Computed values

MnCaGe [No. 129]
functional: DFT (r2SCAN)
largest atomic magnetic moment: 3.91 μB
magnetisation μ<sub>0M</sub>: 0.00 T
energy by which FM order is favored over the best competing order: -321.3 meV per magnetic atom
expt.: ordered moment = 3.34 μB (powder, for Mn, neutron diffraction)

Al<sub>6</sub>GaZn [No. 225]
functional: DFT (r2SCAN)
cell volume per atom: 15.8 Å^3/atom

SnLa<sub>2</sub>OS<sub>4</sub> [No. 55]
functional: DFT (r2SCAN)
cell volume per atom: 20.7 Å^3/atom

PdLi<sub>4</sub> [No. 87], compare: elements
functional: DFT (PBEsol)
GGA-PBEsol atomic volume: 15.04 Å^3/atom
E<sub>f</sub> (PBEsol): -0.207 eV/atom

ThCu<sub>2</sub>Li<sub>2</sub>S<sub>4</sub> [No. 166]
functional: DFT (r2SCAN)
ρ: 4.82 g cm⁻³
decomposition energy (negative if stable): 136 meV/atom
atomization energy per atom: 4.42 eV/atom

Cr<sub>2</sub>ScK<sub>4</sub>F<sub>12</sub> [No. 8]
functional: r²SCAN+U
current spin polarization along the optimal direction: 0.0 %
maximum altermagnetic splitting ΔE<sub>max</sub>: 0.00 eV
average altermagnetic (AM) splitting of opposite-spin bands: 0.000 eV

IrNaF<sub>6</sub> [No. 148]
functional: DFT (r2SCAN)
cell volume per atom: 14.5 Å^3/atom

RuFeBa<sub>2</sub>O<sub>6</sub> [No. 225]
functional: DFT (r2SCAN)
formation energy: -2.20 eV/atom

MnCsI<sub>3</sub> [No. 221]
functional: r²SCAN+rVV10
ρ: 4.93 g cm⁻³
decomposition energy (negative if stable): 41 meV/atom
atomization energy per atom: 2.92 eV/atom

tavorite-type Li<sub>2</sub>VPO<sub>4</sub>F
functional: r²SCAN+U
formation energy: -2.63 eV/atom

AuK<sub>2</sub>As [No. 15]
functional: DFT (r2SCAN)
ρ: 4.43 g cm⁻³
atomization energy per atom: 2.59 eV/atom

Rh<sub>9</sub>Th<sub>2</sub>B<sub>6</sub> [No. 191]
functional: DFT (r2SCAN)
net magnetic moment μ: 0.00 μB per atom